PET-OMAD-S (machine-learned potential) gives Sr₈TeSe₅ (space group C2/m) a shear modulus (Hill average) of 19.32 GPa, a Young's modulus (Hill average) of 47.89 GPa, a highest zone-centre vibration of the computed cell of 168.2 cm⁻¹, an energy of mixing from Sr4Te3 and Sr4Se3 in the R-3m structure of 8.792 meV/atom, a Poisson's ratio (Hill average) of 0.240 and a longitudinal speed of sound in a polycrystal of 3.665 km/s.
When ZnO (P63mc) is measured, the shear modulus is 46.3 GPa (wurtzite, single crystal, 298 K, Hill average from single-crystal constants, ultrasonic pulse), the Young's modulus is 122 GPa (single crystal), the C11 is 209.7 GPa (single crystal, 300 K), the C12 is 121.1 GPa (zincite, single crystal, 298 K), the C13 is 101.3 GPa (hexagonal, single crystal, 293 K, ultrasonic) and the C33 is 210.9 GPa (zincite, single crystal, 298 K). r2SCAN predicts that zinc oxide (ZnO) has a shear modulus (Hill average) of 42.00 GPa, a Young's modulus (Hill average) of 115.2 GPa, an elastic constant C11 of 209.9 GPa, an elastic constant C12 of 128.8 GPa, an elastic constant C13 of 113.2 GPa and an elastic constant C33 of 221.1 GPa.
EAM (force field) predicts that Co₂Pt₂Cu₃ (space group R3m) has a shear modulus (Hill average) of 49.00 GPa, a Young's modulus (Hill average) of 133.5 GPa, an elastic constant C11 of 249.6 GPa, an elastic constant C12 of 133.5 GPa, an elastic constant C13 of 106.1 GPa and an elastic constant C33 of 264.0 GPa.
HSE06 predicts that LiFeHf₂O₆ (space group R3) has a shear modulus (Hill average) of 70.51 GPa, a Young's modulus (Hill average) of 182.5 GPa, an elastic constant C11 of 278.5 GPa, an elastic constant C12 of 123.8 GPa, an elastic constant C13 of 75.95 GPa and an elastic constant C33 of 234.5 GPa.
MACE-MPA-0 (machine-learned potential) gives RuCo₄Ni (space group Amm2) a shear modulus (Hill average) of 102.3 GPa, a Young's modulus (Hill average) of 264.9 GPa, a Poisson's ratio (Hill average) of 0.294, a longitudinal speed of sound in a polycrystal of 6.073 km/s, a transverse speed of sound in a polycrystal of 3.278 km/s and an elastic Debye temperature of 482.7 K.
PET-MAD-S 1.6 (machine-learned potential) predicts that HfZr₃Re₈ (space group P3m1) has a shear modulus (Hill average) of 29.99 GPa, a Young's modulus (Hill average) of 84.41 GPa, a highest zone-centre vibration of the computed cell of 217.9 cm⁻¹, an energy of mixing from HfRe2 and ZrRe2 in the P63/mmc structure of 1.875 meV/atom, a Poisson's ratio (Hill average) of 0.408 and a longitudinal speed of sound in a polycrystal of 3.526 km/s.
PET-OMat-S (machine-learned potential) predicts that FeCoPt3Ni4 (space group Cm) has a shear modulus (Hill average) of 88.20 GPa, a Young's modulus (Hill average) of 212.3 GPa, a highest zone-centre vibration of the computed cell of 239.8 cm⁻¹, an energy of mixing from Co2Pt3Ni4 and Fe2Pt3Ni4 in the C2/m structure of -5.583 meV/atom, a Poisson's ratio (Hill average) of 0.204 and a longitudinal speed of sound in a polycrystal of 4.168 km/s.
MACE-MPA-0 (machine-learned potential) predicts that TaRu3Si2 (space group P4/mmm) has a shear modulus (Hill average) of 96.17 GPa, a Young's modulus (Hill average) of 257.7 GPa, an elastic constant C11 of 482.1 GPa, an elastic constant C12 of 156.8 GPa, an elastic constant C13 of 186.9 GPa and an elastic constant C33 of 388.9 GPa.
PET-OMat-S+D3(BJ) (machine-learned potential) predicts that Cs₃Ag₃As₂ (space group R-3m) has a shear modulus (Hill average) of 4.77 GPa, a Young's modulus (Hill average) of 13.21 GPa, an elastic constant C11 of 28.03 GPa, an elastic constant C12 of 9.69 GPa, an elastic constant C13 of 16.35 GPa and an elastic constant C33 of 34.92 GPa.
MACE-MPA-0 (machine-learned potential) predicts that Sr₂Zn₂GeSn (space group P-6m2) has a shear modulus (Hill average) of 26.35 GPa, a Young's modulus (Hill average) of 65.82 GPa, an elastic constant C11 of 99.69 GPa, an elastic constant C12 of 36.62 GPa, an elastic constant C13 of 29.47 GPa and an elastic constant C33 of 42.48 GPa.
MACE-MPA-0 (machine-learned potential) gives Fe5Co3Ni2 (space group C2/m) a shear modulus (Hill average) of 71.44 GPa, a Young's modulus (Hill average) of 190.3 GPa, a Poisson's ratio (Hill average) of 0.332, a longitudinal speed of sound in a polycrystal of 5.907 km/s, a transverse speed of sound in a polycrystal of 2.961 km/s and an elastic Debye temperature of 435.8 K.
rVV10 predicts that ScBi₂SbSe₆ (space group Cm) has a shear modulus (Hill average) of 20.52 GPa, a Young's modulus (Hill average) of 51.77 GPa and a Poisson's ratio (Hill average) of 0.262.
MACE-MPA-0+D3(BJ) (machine-learned potential) predicts that Ba₄PBr₅ (space group Immm) has a shear modulus (Hill average) of 11.56 GPa, a Young's modulus (Hill average) of 29.91 GPa, a highest zone-centre vibration of the computed cell of 202.4 cm⁻¹, a Poisson's ratio (Hill average) of 0.294, a longitudinal speed of sound in a polycrystal of 3.062 km/s and a transverse speed of sound in a polycrystal of 1.655 km/s.
PET-OMat-S (machine-learned potential) predicts that CrRh₂Pt₃ (space group Cm) has a shear modulus (Hill average) of 84.67 GPa, a Young's modulus (Hill average) of 226.5 GPa, a highest zone-centre vibration of the computed cell of 240.3 cm⁻¹, a Poisson's ratio (Hill average) of 0.338, a longitudinal speed of sound in a polycrystal of 4.633 km/s and a transverse speed of sound in a polycrystal of 2.294 km/s.
MACE-MPA-0 (machine-learned potential) predicts that SrCa₃Pd₄ (space group P4/mmm) has a shear modulus (Hill average) of 20.37 GPa, a Young's modulus (Hill average) of 54.18 GPa, an elastic constant C11 of 82.09 GPa, an elastic constant C12 of 35.19 GPa, an elastic constant C13 of 41.86 GPa and an elastic constant C33 of 75.88 GPa.
PET-OMAD-S (machine-learned potential) gives SrSiVBiO₈ (space group P3) (remark: doubtful: the cell is unstable against strain in DFT) a shear modulus (Hill average) of 27.24 GPa, a Young's modulus (Hill average) of 68.49 GPa, a Poisson's ratio (Hill average) of 0.257, a longitudinal speed of sound in a polycrystal of 3.973 km/s, a transverse speed of sound in a polycrystal of 2.271 km/s and an elastic Debye temperature of 317.9 K.